DFT results

formula & space group & system & functional & average volume per atom [A^3/atom] & experimental value \\
\hline
YNiO3 & R-3c & - & DFT-PBEsol & 10 & - \\
trigonal BaCa2MgSi2O8 & #147 & - & CAM-B3LYP & 12 & volume 12.38 Å³/atom (diffraction) \\
trigonal Hf2SnS2Se4 & #156 & under uniaxial strain of -2% in the [11-20] direction & rVV10 & 25 & - \\
triclinic ZnTlF6 & #2 & - & r2SCAN+D3(BJ) & 14 & - \\
tetragonal Ba4SbSe2Br & #139 & - & DFT-PBEsol & 37 & - \\
MgPt2In & I4/mmm & - & DFT-r2SCAN & 16 & - \\
Au4AgIn & C2/m & +1.6% uniaxial strain along [001] & DFT (LDA) & 17 & - \\
tetragonal CdHgS2 & #122 & - & Stillinger-Weber (force field) & 25 & - \\
orthorhombic Zn2HgSe3 & #24 & - & r2SCAN+SOC & 22 & - \\
SnGe5Si2 & Cmm2 & +4.5% biaxial strain in the (001) plane & HISS+SOC & 24 & - \\
Ba2PdO4 & Cmmm & - & vdW-DF3-opt1 & 19 & - \\
orthorhombic Sr2PtAu & #38 & - & DFT-PBEsol & 27 & - \\
orthorhombic MnTiNbAu & #35 & - & PET-OMat-S (machine-learned potential) & 16 & - \\
MgHfZn & I4mm & - & OFR2 & 18 & - \\
rhombohedral tellurium trioxide & #167 & -1% equibiaxial strain in (0001) & DFT (LDA) & 11 & unstrained TeO3 (R-3c): volume 11.35 Å³/atom (diffraction) \\
tetragonal lead diselenide & #140 & - & ωB97X & 28 & - \\
tetragonal La5Au & #123 & - & DFT-HSE06 & 35 & - \\
monoclinic RuGe2 & #12 & under uniaxial strain of +1% in the [100] direction & DFT-HSE06 & 15 & - \\
tetragonal LaIn2Al & #123 & - & HSE12s & 25 & - \\
LaO2 & Amm2 & - & AM05 & 15 & - \\
SbGaPAs & R3m & - & DFT-HSE06 & 29 & - \\
tetragonal K4OBrI & #107 & - & r2SCAN+D3(BJ)-ATM & 32 & - \\
hexagonal Pd2Te & #194 & - & DFT-HSE06 & 19 & - \\
trigonal SrMg5As4 & #164 & - & DFT (LDA) & 22 & - \\
tetragonal AgAuZnCl4 & #82 & - & r2SCAN+D4 & 24 & - \\
tetragonal ZrMo & #129 & - & SOGGA & 18 & - \\
monoclinic Cs2Rb2Au2AsP & #6 & - & DFT (LDA) & 30 & - \\
tetragonal BaLa3Pd & #107 & - & r2SCAN+D3(BJ)-ATM & 38 & - \\
trigonal Li2LaS3 & #164 & - & DFT (LDA) & 19 & - \\
rhombohedral LiSiNO & #160 & - & DFT-PBEsol & 10 & - \\
tetragonal AgAl4Si & #141 & - & SevenNet-0 (machine-learned potential) & 18 & - \\
HfSiGe2O8 & P2/m & - & DFT-PBEsol & 10 & - \\